Calculated properties

Compound  Symmetry  System  Theory  Calculated band gap E_g [eV]  observed
rock-salt KCl  Fm-3m  -  r²SCAN+D3(BJ)  5.94  band gap = 8.1 eV (threshold of recombination-luminescence excitation)
dolomite CaMgC2O6  R-3  at 12 GPa  GGA-PBEsol  5.13  -
Zn2SeS  P-4m2  -  HSE  2.83  -
O3-NaCoO2  -  -  GGA-PBEsol  0.83  -
Y2ScGaN4  R-3m  on the lattice of Y2ScInN4  DFT-LDA  0.56  -
CaC2-I  I4/mmm  -  GGA-PBE  1.35  -
CuRh  P-3m1  on the lattice of RuRh  r²SCAN  0.00  -
LiNbO2  P63/mmc  at 16 GPa  HSE06@PBE  2.54  -
AlN  -  -1.5% biaxial strain in the (0001) plane  GW (G₀W₀@PBE)  6.00  unstrained AlN (2H, P63mc): band gap = 6.2 eV (direct)
Ca2Bi  I4/mmm  -  revTPSS  0.00  -
RuPtAgGa  F-43m  -  r²SCAN  0.00  -
löllingite (FeAs2)  -  at 10 GPa  DFT-LDA  0.24  FeAs2 (marcasite, Pnnm) at ambient pressure: band gap = 0.2 eV
ZnO  -  +1.2% biaxial strain in the (0001) plane  PBE+D3(BJ)  1.02  unstrained ZnO (P63mc): band gap = 3.2 eV (bulk)
Na2PtH4  I4/mmm  +1% biaxial strain in the (001) plane  HSE  3.26  -
defect chalcopyrite ZnGa2Se4  -  -  HSE06@PBE  2.42  band gap = 2.2 eV (defect chalcopyrite, 298 K, approximate)
cubic ZnS  -  -1.5% uniaxial strain along [111]  GW (G₀W₀@PBE)  3.34  unstrained ZnS (zinc blende, F-43m): band gap = 3.68 eV (direct, bulk)
β-CuCl  -  -  GGA-PBEsol  0.59  CuCl (F-43m): band gap = 3.4 eV (direct)
Cs2Sb2Al2O7  P-3m1  -  HSE  4.71  -
TiTa2NbC4  I-4m2  -  GGA-PBE  0.00  -
MgCdSe2  P3m1  on the lattice of MgZnSe2  HSE06@PBE  2.57  -
delta-Pd2Al3  -  -  rev-vdW-DF2  0.00  -
RbN3  P4/mmm  at 4 GPa  PBE0  5.80  -
HgH2  P42/mnm  -  HSE03  2.32  -
ceria (CeO2)  Fm-3m  +1.5% biaxial strain in the (001) plane  HSEsol  3.35  unstrained CeO2 (fluorite, Fm-3m): band gap = 3.2 eV (single crystal, UV-visible absorption)